{"formula": "orthorhombic NaAuPb", "sg": "Fmmm", "xc": "PET-OMAD-S (machine-learned potential)", "shear modulus (VRH average) [GPa]": 10.30, "E_Hill [GPa]": 28.65}
{"formula": "cubic Hf₃N₄", "sg": "I4̄3d", "xc": "DFT-r2SCAN", "shear modulus (VRH average) [GPa]": 31.96, "E_Hill [GPa]": 89.46, "c11 [GPa]": 168.0, "c12 [GPa]": 139.2, "c44 [GPa]": 54.07, "Poisson's ratio (Hill)": 0.400}
{"formula": "orthorhombic HfNiSi₂", "sg": "Pmn2₁", "xc": "PET-OMat-S (machine-learned potential)", "shear modulus (VRH average) [GPa]": 55.03, "E_Hill [GPa]": 146.6}
{"formula": "trirutile MgBi₂O₆", "xc": "DFT-PBEsol", "shear modulus (VRH average) [GPa]": 63.58, "E_Hill [GPa]": 164.6, "c11 [GPa]": 162.7, "c12 [GPa]": 112.9, "c13 [GPa]": 99.27, "c33 [GPa]": 279.0}
{"formula": "HfZr3Si3Ge", "sg": "Pm", "xc": "PET-OMAD-S (machine-learned potential)", "shear modulus (VRH average) [GPa]": 84.12, "E_Hill [GPa]": 208.7, "highest phonon frequency at q = 0 for the cell used in the calculation [cm^-1]": 387.9, "Poisson's ratio (Hill)": 0.240, "speed of sound (longitudinal, polycrystalline) [km s⁻¹]": 5.819, "isotropic aggregate VS [km s⁻¹]": 3.403}
{"formula": "tetragonal TaNbN", "sg": "P4/nmm", "xc": "PET-MAD-S 1.6 (machine-learned potential)", "shear modulus (VRH average) [GPa]": 117.7, "E_Hill [GPa]": 304.3, "c11 [GPa]": 413.3, "c12 [GPa]": 212.3, "c13 [GPa]": 152.0, "c33 [GPa]": 356.1}
{"formula": "monoclinic Ni₃Al₂Sb₂", "sg": "Cm", "xc": "PET-OMat-S (machine-learned potential)", "shear modulus (VRH average) [GPa]": 52.67, "E_Hill [GPa]": 136.9, "Poisson's ratio (Hill)": 0.299, "speed of sound (longitudinal, polycrystalline) [km s⁻¹]": 5.136, "isotropic aggregate VS [km s⁻¹]": 2.749, "elastic-constant Debye temperature TD [K]": 361.9}
{"formula": "orthorhombic ordered Ta₀.₂₅Nb₀.₇₅N", "sg": "Imm2", "xc": "SevenNet-0 (machine-learned potential)", "shear modulus (VRH average) [GPa]": 93.84, "E_Hill [GPa]": 255.3, "Poisson's ratio (Hill)": 0.360, "speed of sound (longitudinal, polycrystalline) [km s⁻¹]": 6.631, "isotropic aggregate VS [km s⁻¹]": 3.099, "elastic-constant Debye temperature TD [K]": 467.7}
{"formula": "GaAlAsSb", "sg": "R3m", "xc": "DFT-PBEsol", "remark": "doubtful", "shear modulus (VRH average) [GPa]": 30.16, "E_Hill [GPa]": 77.17, "c11 [GPa]": 98.61, "c12 [GPa]": 40.77, "c13 [GPa]": 31.71, "c33 [GPa]": 119.6}
{"formula": "trigonal TaSiC₂", "sg": "P3m1", "xc": "SevenNet-l3i5 (machine-learned potential)", "shear modulus (VRH average) [GPa]": 67.45, "E_Hill [GPa]": 181.5, "c11 [GPa]": 305.2, "c12 [GPa]": 128.3, "c13 [GPa]": 148.6, "c33 [GPa]": 304.4}
{"formula": "rhombohedral MgHgSeTe", "sg": "R3m", "xc": "DFT-PBEsol", "shear modulus (VRH average) [GPa]": 13.55, "E_Hill [GPa]": 36.71, "c11 [GPa]": 68.98, "c12 [GPa]": 35.66}
{"formula": "monoclinic Ir₂SbAsS₂", "sg": "P2₁", "xc": "PET-OMAD-S+D3(BJ) (machine-learned potential)", "shear modulus (VRH average) [GPa]": 96.22, "E_Hill [GPa]": 242.9, "Poisson's ratio (Hill)": 0.262, "speed of sound (longitudinal, polycrystalline) [km s⁻¹]": 5.286, "isotropic aggregate VS [km s⁻¹]": 3.002, "elastic-constant Debye temperature TD [K]": 388.5}
{"formula": "MgSiN2", "sg": "R3m", "experiment": "MgSiN2 (Pna21): shear modulus 113 GPa (powder), Young's modulus 281 GPa (powder)", "xc": "PET-OMat-S+D3(BJ) (machine-learned potential)", "shear modulus (VRH average) [GPa]": 86.52, "E_Hill [GPa]": 219.6}
{"formula": "monoclinic AlGa₃Te₂Se₂", "sg": "Cm", "xc": "PET-OMat-S+D3(BJ) (machine-learned potential)", "shear modulus (VRH average) [GPa]": 17.71, "E_Hill [GPa]": 44.27, "highest phonon frequency at q = 0 for the cell used in the calculation [cm^-1]": 374.7, "mixing enthalpy with respect to R3m Al₂TeSe and R3m Ga₂TeSe [meV atom⁻¹]": -8.504}
{"formula": "monoclinic ordered Sn₀.₇₅Si₀.₂₅O₂", "sg": "C2/m", "xc": "DFT-PBEsol", "shear modulus (VRH average) [GPa]": 105.6, "E_Hill [GPa]": 270.6}
{"formula": "orthorhombic MoSn₃O₈", "sg": "Cmmm", "xc": "SevenNet-l3i5 (machine-learned potential)", "shear modulus (VRH average) [GPa]": 44.75, "E_Hill [GPa]": 124.6}
{"formula": "monoclinic HfSnS₂Se₂", "sg": "P2/m", "xc": "PET-OMAD-S+D3(BJ) (machine-learned potential)", "shear modulus (VRH average) [GPa]": 26.98, "E_Hill [GPa]": 66.86, "Poisson's ratio (Hill)": 0.239}
{"formula": "Na3LiBr2Cl2", "sg": "Cmm2", "xc": "DFT-PBE", "shear modulus (VRH average) [GPa]": 3.58, "E_Hill [GPa]": 10.02, "highest phonon frequency at q = 0 for the cell used in the calculation [cm^-1]": 293.1, "mixing enthalpy with respect to P4̄3m Na₃LiBr₄ and P4̄3m Na₃LiCl₄ [meV atom⁻¹]": 2.893, "Poisson's ratio (Hill)": 0.399, "speed of sound (longitudinal, polycrystalline) [km s⁻¹]": 3.193}
{"formula": "orthorhombic W₂MoSi₆", "sg": "C222", "xc": "PET-MAD-S 1.6 (machine-learned potential)", "shear modulus (VRH average) [GPa]": 148.4, "E_Hill [GPa]": 357.1}
{"formula": "Y3ScGaInN6", "sg": "Cm", "xc": "PET-MAD-S 1.6 (machine-learned potential)", "shear modulus (VRH average) [GPa]": 52.46, "E_Hill [GPa]": 142.1, "highest phonon frequency at q = 0 for the cell used in the calculation [cm^-1]": 614.3, "Poisson's ratio (Hill)": 0.354, "speed of sound (longitudinal, polycrystalline) [km s⁻¹]": 6.147, "isotropic aggregate VS [km s⁻¹]": 2.918}
{"formula": "W2Co5Mo", "sg": "Cmmm", "xc": "MACE-MPA-0 (machine-learned potential)", "shear modulus (VRH average) [GPa]": 105.4, "E_Hill [GPa]": 275.8, "highest phonon frequency at q = 0 for the cell used in the calculation [cm^-1]": 239.4}
{"formula": "rhombohedral BiSbSeTe₂", "sg": "R3m", "xc": "PET-OMat-S+D3(BJ) (machine-learned potential)", "shear modulus (VRH average) [GPa]": 22.04, "E_Hill [GPa]": 56.62, "c11 [GPa]": 82.02, "c12 [GPa]": 25.85, "c13 [GPa]": 33.04, "c33 [GPa]": 52.44}
{"formula": "tetragonal LaB₅C", "sg": "P4mm", "xc": "PET-MAD-S 1.6 (machine-learned potential)", "shear modulus (VRH average) [GPa]": 112.4, "E_Hill [GPa]": 277.2, "c11 [GPa]": 377.9, "c12 [GPa]": 50.22, "c13 [GPa]": 66.01, "c33 [GPa]": 442.8}
{"formula": "orthorhombic HfVB₄", "sg": "Immm", "xc": "PET-OMAD-S (machine-learned potential)", "shear modulus (VRH average) [GPa]": 221.8, "E_Hill [GPa]": 507.7, "highest phonon frequency at q = 0 for the cell used in the calculation [cm^-1]": 863.1, "mixing enthalpy with respect to P6/mmm HfB₂ and P6/mmm VB₂ [meV atom⁻¹]": 62.71, "Poisson's ratio (Hill)": 0.145, "speed of sound (longitudinal, polycrystalline) [km s⁻¹]": 7.882}
{"formula": "monoclinic In₃AlGa₂P₃As₃", "sg": "Cm", "xc": "GFN1-xTB (tight binding)", "shear modulus (VRH average) [GPa]": 24.84, "E_Hill [GPa]": 65.88, "highest phonon frequency at q = 0 for the cell used in the calculation [cm^-1]": 378.9, "mixing enthalpy with respect to R3m InAlPAs and R3m InGaPAs [meV atom⁻¹]": -14.80}
{"formula": "rhombohedral NaAgBi₂O₆", "sg": "R3", "xc": "PW91", "shear modulus (VRH average) [GPa]": 21.31, "E_Hill [GPa]": 58.09, "highest phonon frequency at q = 0 for the cell used in the calculation [cm^-1]": 470.1, "Poisson's ratio (Hill)": 0.363, "speed of sound (longitudinal, polycrystalline) [km s⁻¹]": 3.778, "isotropic aggregate VS [km s⁻¹]": 1.751}
{"formula": "rhombohedral ordered InP₀.₈As₀.₂", "sg": "R3m", "xc": "DFT-PBE", "shear modulus (VRH average) [GPa]": 29.96, "E_Hill [GPa]": 76.42, "c11 [GPa]": 103.0, "c12 [GPa]": 36.93, "c13 [GPa]": 30.15, "c33 [GPa]": 110.1}
{"formula": "monoclinic CoCdSb₄", "sg": "P2₁/c", "xc": "SevenNet-l3i5 (machine-learned potential)", "shear modulus (VRH average) [GPa]": 15.41, "E_Hill [GPa]": 42.79, "highest phonon frequency at q = 0 for the cell used in the calculation [cm^-1]": 222.6}
{"formula": "monoclinic Bi₄PO₄Cl", "sg": "C2/m", "xc": "MACE-MPA-0 (machine-learned potential)", "shear modulus (VRH average) [GPa]": 22.38, "E_Hill [GPa]": 57.33}
{"formula": "cubic ordered Ta₀.₇₅Nb₀.₂₅", "sg": "Fm3̄m", "xc": "PET-MAD-S 1.6 (machine-learned potential)", "shear modulus (VRH average) [GPa]": 27.43, "E_Hill [GPa]": 76.75, "highest phonon frequency at q = 0 for the cell used in the calculation [cm^-1]": 164.3, "ΔE_mix vs. Im3̄m Nb and Im3̄m Ta [meV atom⁻¹]": -1.775}
{"formula": "rhombohedral MgZnSi₂O₆", "sg": "R3", "xc": "MACE-MPA-0 (machine-learned potential)", "shear modulus (VRH average) [GPa]": 89.53, "E_Hill [GPa]": 230.1, "c11 [GPa]": 392.2, "c12 [GPa]": 142.0, "c13 [GPa]": 71.87, "c33 [GPa]": 288.1}
{"formula": "Al5InAs5P", "sg": "Cm", "xc": "GFN1-xTB (tight binding)", "shear modulus (VRH average) [GPa]": 25.26, "E_Hill [GPa]": 67.19, "highest phonon frequency at q = 0 for the cell used in the calculation [cm^-1]": 430.1, "mixing enthalpy with respect to Cm Al₅InP₆ and Cm Al₅InAs₆ [meV atom⁻¹]": -15.46}